DFT results

SrLiP (P-62m, hexagonal)
functional: PBE
V/N: 22.8 Å³/atom

Sc3In2GaN6 (R3)
functional: r2SCAN
V/N: 14.1 Å³/atom

ordered Mo0.5W0.5O3 (P4mm, tetragonal), -2.4% biaxial strain in the (001) plane
functional: LDA
V/N: 13.1 Å³/atom

copper antimony disulphide (R3m, rhombohedral)
functional: PBEsol
V/N: 21.3 Å³/atom
measured: CuSbS2 (Pnma): volume = 20.70 Å³/atom (diffraction)

SnSiO4 (Cmmm), at 2 GPa
functional: PBEsol
V/N: 9.9 Å³/atom

Hf2As2S (P-3m1)
functional: r2SCAN
V/N: 23.7 Å³/atom

Sn6CuAu5 (P-3m1, trigonal), -1.6% biaxial strain in the (0001) plane
functional: PBEsol
V/N: 21.3 Å³/atom

Sc2Ge2O7 (C2/c)
functional: PET-OMAD-S (machine-learned potential)
V/N: 12.4 Å³/atom